Calculated properties

tetragonal ordered NaMg0.5Zn0.5As [P-4m2, #115]
functional: PET-OMat-S (machine-learned potential)
K_0: 40 GPa

orthorhombic HfTiNbPd [Cmm2, #35]
functional: DFT-HSE06
mean density of states in a window of roughly ±0.4 eV centred on E_F: 0.724 states/eV per atom

hexagonal MoO3 (molybdenum trioxide) [P63, #173]
functional: DFT (LDA)
volume: 11.7 Å^3/atom
lab value: MoO3 (Pnma): volume = 12.69 Å³/atom (diffraction)

orthorhombic TaWPd6 [Cmmm, #65]
functional: DFT-r2SCAN
mean W–neighbor distance (12 nearest neighbors): 2.762 Å

Cd2Y [Fd-3m]
functional: DFT (LDA)
mean density of states in a window of roughly ±0.2 eV centred on E_F: 1.023 states/eV per atom

hexagonal Ta2P3 [P-6m2, #187]
functional: mBEEF
volume: 16.6 Å^3/atom

MgInBr2Cl [P4/mmm], +1% uniaxial strain along [110]
functional: DFT-r2SCAN
remark: without LO-TO splitting
highest optical phonon frequency at Γ: 325 cm^-1

orthorhombic TiVGe2Si2 [F222, #22]
functional: DFT-PBEsol
volume: 13.9 Å^3/atom

tetragonal CaCuN [P42/mmc, #131]
functional: DFT-PBEsol
arithmetic mean of the Voigt and Reuss shear moduli: 53.39 GPa
E_VRH: 136.7 GPa
elastic stiffness constant C11: 268.5 GPa
elastic stiffness constant C12: 51.82 GPa
elastic stiffness constant C13: 50.11 GPa

hexagonal VAl2 [P6/mmm, #191]
functional: DFT-r2SCAN
mean density of states in a window of roughly ±0.2 eV centred on E_F: 0.982 states/eV per atom
average Fermi velocity: 2.265 10⁵ m/s

monoclinic ordered Hf0.5Zr0.5S2 [C2/m, #12], [010] axis strained uniaxially by -1.5%
functional: PET-MAD-S 1.6+D3(BJ) (machine-learned potential)
energy difference ΔE with respect to the unstrained lattice: 2.227 meV atom⁻¹
longitudinal stress in uniaxial tension (+) or compression (−): -2.044 GPa

tetragonal YScIn6 [P4/mmm, #123]
functional: DFT-r2SCAN
electrical resistivity at 300 K: 20.3 μΩ cm

monoclinic CuNbO3 [C2/m, #12], under biaxial strain of -3% in the (100) plane
functional: DFT-HSE06
volume: 13.4 Å^3/atom
lab value: unstrained CuNbO3 (C2/m): volume = 13.54 Å³/atom (diffraction)

tetragonal Ca2RhCuN [P4/mmm, #123]
functional: DFT-PBEsol
lowest ω_opt(Γ) (< 0 if imaginary): 33.77 cm^-1

rhombohedral Cs3K2AuSb2 [R-3m, #166]
functional: DFT-r2SCAN
unit-cell parameter a: 6.250 Å
lattice constant c: 29.35 Å
mass density: 4.603 g/cm3
average nearest-neighbour interatomic distance: 3.319 Å
shortest K–X distance (X in the first shell): 3.620 Å
maximum distance from K to its first-shell neighbors: 3.872 Å

tetragonal SrGaN [P4/nmm, #129], [100] axis strained uniaxially by -1%
functional: DFT-HSE06
volume: 18.6 Å^3/atom

rhombohedral CdInAsS [R3m, #160]
functional: SOGGA11-X
computed band gap: 2.49 eV

KInO2 [P-3m1]
functional: DD-r²SCANH
computed band gap: 4.91 eV

monoclinic PbSnSSe [Cm, #8]
functional: DFT-r2SCAN
conduction-band effective mass: 0.26 m_0

monoclinic AgPb2Br5 [C2/c, #15], pressurized to 0.5 GPa
functional: DFT-HSE06
computed band gap: 3.03 eV

monoclinic NaHSe (sodium hydrogen selenide) [P21/m, #11]
functional: DFT-HSE06
volume: 19.7 Å^3/atom

Ag2InAlSe4 [I-4]
functional: r²SCAN+D4
volume: 26.0 Å^3/atom

trigonal Zr3S5Te [P3m1, #156], [11-20] axis strained uniaxially by +1.5%
functional: rVV10
mean density of states in a window of roughly ±0.2 eV centred on E_F: 0.245 states/eV per atom
energy difference ΔE with respect to the unstrained lattice: 1.604 meV atom⁻¹
longitudinal stress in uniaxial tension (+) or compression (−): 1.499 GPa

trigonal Fe2Si (diiron silicide) [P-3m1, #164], under +2.25% shear between [0001] and [11-20]
functional: PBEsol+SOC
magnetic moment: 0.67 Bohr magnetons per atom